Simulation summary

Compound, Space group, Case, Method, Remark, Result, experiment
CdHgTe2 (cadmium mercury telluride), R3m, "neutral mercury on the tellurium site (next to 1 Cd and 3 Hg), 28-site supercell", DFT-PBEsol, -, theoretical max. energy gap near EF 0.553 eV; theoretical electronic gap between occupied and empty levels 0.000 eV, -
ScCdInO4, Imma, "neutral In-on-Sc antisite, 28-atom cell", DFT-PBE, -, theoretical max. energy gap near EF 1.636 eV; theoretical electronic gap between occupied and empty levels 1.636 eV, -
rhombohedral FeBiO3, -, "neutral bismuth on the iron site, 30-site supercell", DFT (LDA), -, theoretical max. energy gap near EF 0.471 eV; theoretical electronic gap between occupied and empty levels 0.471 eV, -
NaAsF6, R-3, "Li substituting for Na, 1 in 4", HSE06@PBE, -, theoretical max. energy gap near EF 7.496 eV; theoretical electronic gap between occupied and empty levels 7.496 eV, -
wurtzite AlAs, -, "neutral oxygen interstitial defect, 36-site supercell", DFT-PBEsol, -, theoretical max. energy gap near EF 1.402 eV; theoretical electronic gap between occupied and empty levels 1.402 eV, "undoped AlAs (zincblende, F-43m): band gap 2.15 eV (300 K, indirect, excitonic gap, photoluminescence)"
TiZrS4 (titanium zirconium sulfide), P-3m1, -, DFT-PBE, -, theoretical max. energy gap near EF 0.245 eV; theoretical electronic gap between occupied and empty levels 0.245 eV, -
Ge9Si5, Cm, "neutral Ge-on-Si antisite (site 2 of 5), 42-atom cell", DFT-PBEsol, "doubtful: the k-points may have missed a band edge, or a crossing of bands", theoretical max. energy gap near EF 0.414 eV; theoretical electronic gap between occupied and empty levels 0.414 eV, -
ZnGaAlO4 (zinc gallium aluminum oxide), Imma, "indium-for-zinc substitution, substituted fraction x = 1/4", DFT (r2SCAN), -, theoretical max. energy gap near EF 3.105 eV; theoretical electronic gap between occupied and empty levels 0.000 eV, -
Al2ZnO4 spinel, -, "neutral oxygen vacancy, 28-site supercell", HSE06@PBE, -, theoretical max. energy gap near EF 3.757 eV; theoretical electronic gap between occupied and empty levels 3.757 eV, -
orthorhombic TlI, -, -, HSE06@PBE, -, theoretical max. energy gap near EF 2.746 eV; theoretical electronic gap between occupied and empty levels 2.746 eV, band gap 2.8 eV
InGaZnO4 (indium gallium zinc oxide), R3m, -, LAK, -, theoretical max. energy gap near EF 1.988 eV; theoretical electronic gap between occupied and empty levels 1.988 eV, "InGaZnO4 (R-3m): band gap 3.27 eV (powder, optical gap)"
SbAlSe3, P3m1, "neutral Al vacancy, 35-atom cell", PBE+D3(BJ), "doubtful: the moment doesn't fit the electron count, so bands are partly filled on this k-mesh", theoretical max. energy gap near EF 0.912 eV; theoretical electronic gap between occupied and empty levels 0.000 eV, -
β-NaFeO2-type GaLiS2, -, "neutral lithium on the sulfur site (site 1 of 2), 32-site supercell", HSE06@PBE, -, theoretical max. energy gap near EF 1.596 eV; theoretical electronic gap between occupied and empty levels 0.702 eV; total spin moment per cell 1 μ_B; maximum atom-resolved spin moment 0.145 μ_B, undoped GaLiS2 (Pna21): band gap 4.15 eV
Ba2CaMoO6 (barium calcium molybdenum oxide), I4/m, "fluorine-for-oxygen substitution (6-fold site), 16.7% F-doped", hybrid DFT (HSE06), -, theoretical max. energy gap near EF 1.976 eV; theoretical electronic gap between occupied and empty levels 1.321 eV; total spin moment per cell 1 μ_B; maximum atom-resolved spin moment 0.793 μ_B, -
Na3K3B2S6, P-1, "antimony-for-sulfur substitution (site 2 of 3), substituted fraction x = 1/12", HSE06@PBE, doubtful, theoretical max. energy gap near EF 1.240 eV, -
Zn3MgS3Te, P3m1, -, DFT-PBE, -, theoretical max. energy gap near EF 0.411 eV; theoretical electronic gap between occupied and empty levels 0.411 eV, -
zinc-blende SnC, F-43m, "Ge substituting for C, 1 in 16", DFT-PBEsol, -, theoretical max. energy gap near EF 0.286 eV; theoretical electronic gap between occupied and empty levels 0.286 eV, -
ZnCo2S4, I41/amd, "Mn substituting for Co, 1 in 8", DFT-PBE, -, theoretical max. energy gap near EF 0.210 eV; theoretical electronic gap between occupied and empty levels 0.000 eV, -
GeSi2, P-3m1, biaxial ε∥ = +1% in (0001) ∥ {111}_cubic, DFT-PBE, -, theoretical max. energy gap near EF 0.591 eV; theoretical electronic gap between occupied and empty levels 0.591 eV, -
SnPbSTe, R3m, "neutral sulfur vacancy, 28-site supercell", DFT-PBE, doubtful, theoretical max. energy gap near EF 0.201 eV, -
ZnSiO3, Imm2, "chlorine-for-oxygen substitution (site 4 of 4), substituted fraction x = 1/18", DFT-PBEsol, -, theoretical max. energy gap near EF 1.884 eV; theoretical electronic gap between occupied and empty levels 0.000 eV, -
Cd2Sc2In2O7N, Pm, pair in the middle configuration, HSEsol, -, theoretical max. energy gap near EF 1.809 eV; theoretical electronic gap between occupied and empty levels 1.809 eV; total spin moment per cell 2 μ_B; maximum atom-resolved spin moment 0.623 μ_B, -
HfZrSi2O8, I-4m2, -, WC, -, theoretical max. energy gap near EF 4.620 eV; theoretical electronic gap between occupied and empty levels 4.620 eV, -
InAl5N6 (indium aluminum nitride), Cm, "oxygen-for-nitrogen substitution (site 1 of 6), substituted fraction x = 1/18", DFT-PBEsol, -, theoretical max. energy gap near EF 2.245 eV; theoretical electronic gap between occupied and empty levels 0.000 eV, -